Computed values

Within PBE0@PBE, ordered Mg0.5Zn0.5Se [P63mc] (+3.6% biaxial strain in the (0001) plane, other dimensions held) is found to have a theoretical minimum direct band gap of 3.124 eV.
As measured, InP0.6As0.4 (alloy, F-43m) has a band gap of 0.93 eV (film, 4 K, photoluminescence). ordered InP0.6As0.4 [R3m] was studied in DFT-PBEsol (remark: doubtful: the gap is so narrow that the bands may be crossed or inverted), where its theoretical minimum direct band gap equals 0.080 eV.
Within DFT-PBE, B1 Fe2 Sb1 [P21] is found to have a lattice parameter along the a axis of 4.078 Å, a lattice parameter b of 5.024 Å, a c of 5.466 Å, a density of 7.270 g/cm3, a mean nearest-neighbour distance of 2.171 Å and a β angle of the conventional unit cell of 94.71 degrees.
Er1 H2 K1 [P-3m1] (on the lattice of KLaH2) was studied in DFT-PBE, where its electronic density of states near the Fermi level (within about 0.2 eV) equals 3.223 states/eV per atom, its avg. Fermi velocity vF equals 0.525 10⁵ m/s, its degree of spin polarisation around EF equals -78.65 % and its largest atomic spin magnetic moment equals 2.312 μB.
Within GFN1-xTB (tight binding), C5 Ge1 Si5 Sn1 [Cm] (-1% biaxial strain in the (001) plane) is found to have an electronic density of states near the Fermi level (within about 0.4 eV) of 0.180 states/eV per atom.
Within SevenNet-0 (machine-learned potential), ordered Hf0.5Ti0.5SiO4 [I-4m2] is found to have an atomic volume of 10.5 Å3/atom.
V6CN5 [P2/m] (+2% biaxial strain in the (001) plane) was studied in DFT-PBEsol, where its electronic density of states near the Fermi level (within about 0.4 eV) equals 0.799 states/eV per atom, its E_strain equals 12.23 meV/atom and its direction-averaged in-plane stress σip (positive for tension) equals 10.92 GPa.
A 2D slab of As1 Ge1 Se1 (+1% uniaxial strain in its plane, at right angles to a shortest lattice vector) was studied in DFT-PBEsol, where its IP equals 5.69 eV.